DFT results

Calculations on the vanadium tungsten silicide VW2Si6 in Immm with DFT-r2SCAN yield a unit-cell parameter a of 3.189 Å, a unit-cell edge length b of 7.786 Å, a unit-cell parameter c of 9.534 Å, a ρ_calc of 8.238 g/cm3, a mean nearest-neighbor separation of 2.563 Å and a shortest Si–neighbor distance in the first coordination shell of 2.538 Å. Calculations on the Rh-Cu-Al compound Rh4CuAl3 in Pmmm with DFT-r2SCAN yield a unit-cell parameter a of 2.971 Å, a unit-cell edge length b of 4.194 Å, a unit-cell parameter c of 8.389 Å, a ρ_calc of 8.834 g/cm3, a mean nearest-neighbor separation of 2.542 Å and a shortest Rh–neighbor distance in the first coordination shell of 2.531 Å. Calculations on CdO (cadmium monoxide) in Pm-3m (at 12 GPa) with DFT-r2SCAN yield a unit-cell parameter a of 2.836 Å, a ρ_calc of 9.347 g/cm3, a mean nearest-neighbor separation of 2.456 Å, a shortest Cd–neighbor distance in the first coordination shell of 2.456 Å, a maximum first-shell Cd–neighbour separation r_max of 2.456 Å and a volumetric change of -6.444 %. Experiment gives CdO (rock-salt, Fm-3m) at ambient pressure a density of 8.2 g/cm³. With DFT-PBEsol, we obtain for the Ti-Ta-Co-Al compound Ti2Ta2CoAl7 in Imm2 (-0.5% biaxial strain in the (001) plane) a unit-cell parameter a of 3.887 Å, a unit-cell edge length b of 3.893 Å, a unit-cell parameter c of 23.83 Å, a ρ_calc of 6.497 g/cm3, a mean nearest-neighbor separation of 2.686 Å and a shortest Co–neighbor distance in the first coordination shell of 2.580 Å. With DFT-r2SCAN, we obtain for the scandium rhodium germanide ScRhGe in P-62m (-1.6% uniaxial strain along [11-20]) a unit-cell parameter a of 6.655 Å, a unit-cell parameter c of 3.863 Å, a ρ_calc of 7.487 g/cm3, a mean nearest-neighbor separation of 2.605 Å, a shortest Rh–neighbor distance in the first coordination shell of 2.512 Å and a maximum first-shell Rh–neighbour separation r_max of 3.117 Å. As measured, unstrained ScRhGe (P-62m) has a = 6.672, c = 3.794 Å. With DFT-r2SCAN, we obtain for Zn7CuO8 in P4/mmm (-2% biaxial strain in the (110) plane) a unit-cell parameter a of 4.276 Å, a unit-cell parameter c of 8.296 Å, a ρ_calc of 7.112 g/cm3, a mean nearest-neighbor separation of 2.067 Å, a shortest Cu–neighbor distance in the first coordination shell of 2.047 Å and a maximum first-shell Cu–neighbour separation r_max of 2.138 Å. Calculations on H3Se2 in P1 with HSE06+D3 (remark: doubtful: two programs disagree under rev-vdW-DF2) yield a unit-cell parameter a of 4.467 Å. With DFT-PBEsol, we obtain for the uranium osmium carbide U2OsC2 in I4/mmm (+1.2% biaxial strain in the (001) plane) a unit-cell parameter a of 3.453 Å, a unit-cell parameter c of 12.27 Å, a ρ_calc of 15.67 g/cm3, a mean nearest-neighbor separation of 2.165 Å, a shortest C–neighbor distance in the first coordination shell of 2.106 Å and a maximum first-shell C–neighbour separation r_max of 2.464 Å. When unstrained U2OsC2 (filled MoSi2 type, I4/mmm) is measured, a = 3.46, c = 12.58 Å.